compound & space group & case & method & remark & atomic volume [Å³/atom] & lab value \\
\hline
IrO2 & P42/mnm & -1.5% biaxial strain in the (001) plane & DFT-PBE & - & 10.7 & unstrained IrO2 (P42/mnm): volume 10.68 Å³/atom (diffraction) \\
Au1 Lu1 Sn1 & F-43m, no. 216 & - & DFT-r2SCAN & - & 24.0 & volume 23.58 Å³/atom (diffraction) \\
Ge1 Se1 Sn2 Te2 & P-3m1, no. 164 & biaxial ε∥ = -1.5%, (10-10) plane & PET-MAD-S 1.6 (machine-learned potential) & - & 28.3 & - \\
Cd1 Se2 Zn1 & R3m, no. 160 & - & DFT-PBEsol & - & 25.2 & - \\
TbN & Fm-3m & -1.6% uniaxial strain along [111] & DFT-PBE & - & 14.6 & unstrained TbN (Fm-3m): volume 15.01 Å³/atom (diffraction) \\
Ge1 In2 O7 Si1 & Cm, no. 8 & - & DFT-PBE & - & 12.9 & - \\
Ba1 O1 Se1 & Cc, no. 9 & - & MACE-MPA-0 (machine-learned potential) & doubtful: it relaxed to a cell whose proportions differ from the given one's by over 8% & 26.5 & - \\
Ge1 Pb2 S3 & P-3m1, no. 164 & biaxial ε∥ = -2.4%, (0001) plane & DFT-PBE & - & 23.9 & - \\
CoNiB2 & Amm2 & -1.5% biaxial strain in the (001) plane & DFT-PBEsol & - & 7.6 & - \\
Al1 As6 Ga3 In2 & P3m1, no. 156 & - & DFT-PBEsol & - & 24.5 & - \\
InGa7Te3Se5 & P3m1 & - & DFT (LDA) & - & 26.4 & - \\
Mg1 O2 Zn1 & P3m1, no. 156 & uniaxially strained by -0.5% along [1-100] & RPBE & - & 12.7 & - \\
Ga1 In1 N2 & Pmc21, no. 26 & uniaxially strained by +1.5% along [010] & PET-MAD-S 1.6 (machine-learned potential) & - & 13.4 & - \\
Bi1 Cl1 Hg1 Zn1 & P3m1, no. 156 & - & DFT (LDA) & - & 29.6 & - \\
Ag5 Ba2 La1 S6 & C2/m, no. 12 & biaxial ε∥ = -1.2%, (001) plane & CHGNet 0.3.0 (machine-learned potential) & - & 24.3 & unstrained Ag5 Ba2 La1 S6 (C2/m): volume 23.47 Å³/atom (diffraction) \\
Sc3InN4 & R-3m & -3% uniaxial strain along [0001] & DFT-PBEsol & - & 11.3 & - \\
Ge1 Pt2 Si1 & Pmc21, no. 26 & uniaxially strained by -1.5% along [010] & MACE-MPA-0 (machine-learned potential) & - & 15.9 & - \\
cubic perovskite CsCaBr3 & Pm-3m, no. 221 & - & PET-OMat-S (machine-learned potential) & - & 38.4 & - \\
ZrPCl & P3m1 & +2.4% biaxial strain in the (0001) plane & PET-OMAD-S+D3(BJ) (machine-learned potential) & - & 22.3 & - \\
Ge1 O8 Si2 Ti1 & P3m1, no. 156 & - & DFT-r2SCAN & - & 19.5 & - \\
Mg1 Pb1 S1 Se1 & Pm, no. 6 & at 4 gigapascals & rev-vdW-DF2 & - & 22.9 & - \\
TiSi3O8 & C2/m & +1.5% biaxial strain in the (010) plane & DFT-PBE & - & 8.9 & - \\
Co2 Ni1 Si3 Ti3 & Amm2, no. 38 & biaxial ε∥ = +2.25%, (001) plane & DFT-PBE & - & 13.4 & - \\
Bi1 In1 S2 & P3m1, no. 156 & - & DFT-PBEsol & - & 35.7 & - \\
Heusler MgNi2In & Fm-3m, no. 225 & biaxial ε∥ = -1.5%, (001) plane & optB88-vdW & - & 14.5 & - \\
Sr2ZnWO6 & Fm-3m & at 4 GPa & rev-vdW-DF2 & - & 12.4 & Sr2ZnWO6 (Fm-3m) at ambient pressure: volume 12.59 Å³/atom (diffraction) \\
HfWO5 & Amm2 & - & DFT-r2SCAN & - & 14.1 & - \\
Si4 Ti3 Zr1 & Pm, no. 6 & biaxial ε∥ = -0.5%, (001) plane & PET-MAD-S 1.6 (machine-learned potential) & - & 15.5 & - \\
Cd3 Hg1 Te4 & Cm, no. 8 & - & DFT-PBEsol & - & 34.0 & - \\
Nb1 Pt1 S2 Se2 & P3m1, no. 156 & - & r2SCAN+rVV10 & - & 20.9 & - \\
Ge4 Ni4 Pd3 Si1 & I4mm, no. 107 & biaxial ε∥ = -1%, (001) plane & WC & - & 13.6 & - \\
Al2 S1 Se1 & R3m, no. 160 & - & PBE+D4 & - & 22.7 & - \\